We ran r2SCAN+U on BrCaO$_2$Pu in No. 11 and found that its mean Ca Bader volume is 13.6 Å^3, its mean Pu Bader volume is 21.2 Å^3, its mean O Bader volume is 15.7 Å^3 and its mean Br Bader volume is 41.6 Å^3.

When Al$_2$Au$_2$Cu$_3$ in No. 12 is calculated with DFT (r2SCAN), the copper 3d occupation number per atom is 9.8, the centre of gravity of the occupied Cu 3d states with respect to the Fermi energy is -3.05 eV, the gold 5d occupation number per atom is 9.6, the centre of gravity of the occupied Au 5d states with respect to the Fermi energy is -5.88 eV, the aluminum 3p occupation number per atom is 2.5 and the centre of gravity of the occupied Al 3p states with respect to the Fermi energy is -4.62 eV.

We ran DFT (r2SCAN) on Ni$_4$P$_3$Sr in No. 123 and found that its nickel 3d occupation number per atom is 8.9, its centre of gravity of the occupied Ni 3d states with respect to the Fermi energy is -2.54 eV, its phosphorus 3p occupation number per atom is 4.0 and its centre of gravity of the occupied P 3p states with respect to the Fermi energy is -4.51 eV.

We ran DFT (r2SCAN) on antimony-121 Mössbauer spectra of Co$_4$Sb$_{12}$Sn in No. 204 and found that its chemical isomer shift of antimony with respect to InSb is -1.00 mm/s, its eQV_zz(Sb) is 7.85 mm/s, its principal component of the electric field gradient at the antimony site is -17.9 ×10²¹ V/m² and its EFG asymmetry parameter η at the Sb site is 0.69.

We ran DFT (r2SCAN) on Co$_4$GeMn$_3$ in No. 139 and found that its unscreened Drude plasma frequency ħω_p is 2.98 eV, its lowest unscreened intraband plasma energy over electric-field directions is 2.92 eV, its percentage of solar radiation absorbed by an opaque slab is 47 %, its daylight transmission at 10 nm thickness is 19 % and its absorptive part ε$_2$ of the interband dielectric function averaged from 800 to 2500 nm is 30.

When Ag2CuCdCl6 in P1 is calculated with r2SCAN+U, the principal component of the electric field gradient at the copper site is -13.6 ×10²¹ V/m², the EFG asymmetry parameter η at the Cu site is 0.01, the unsigned quadrupole coupling constant (QCC) of Cu is 72.6 MHz, the highest NQR transition frequency for Cu is 36.3 MHz, the principal component of the electric field gradient at the cadmium site is -9.82 ×10²¹ V/m² and the EFG asymmetry parameter η at the Cd site is 0.11.

We ran DFT (r2SCAN) on C14 Os$_2$Y in No. 194 and found that its DOS at E$_F$ with SOC is 0.98 per eV per atom and its cohesion energy calculated with SO coupling is 6.91 eV per atom.

When Fe$_2$PSiY in No. 107 is calculated with DFT (r2SCAN) (remark: metallic, and in good metals electrons carry most of the heat), the B/G is 1.36, the longitudinal speed of sound is 6.32 km/s, the transverse elastic wave velocity v$_t$ is 3.85 km/s, the average sound velocity is 4.25 km/s, the Debye temperature (Θ$_D$) is 516 K and the κ$_L$,min is 1.3 W m-1 K-1.

When AcO$_6$PdTe in No. 163 is calculated with DFT (r2SCAN), the conduction-band effective mass is 3.90 m_e.

We ran r2SCAN shifted to the HSE06 gap on Ag$_2$CdO$_4$ in No. 88 and found that its refractive index at 589 nm (E ⊥ c) is 3.07 and its refractive index for 589 nm light polarised parallel to the c-axis is 3.47.

We ran DFT (r2SCAN) on Pt$_5$Zr in No. 65 and found that its interband contribution to ε$_2$ at 3 eV is 19 and its interband contribution to ε$_2$ at 5 eV is 9.7.

We ran r2SCAN+rVV10 on LiBrO$_4$·3H$_2$O in No. 186 and found that its volume is 9.1 A^3/atom. As measured, it has a volume of 9.84 Å³/atom (296 K, diffraction).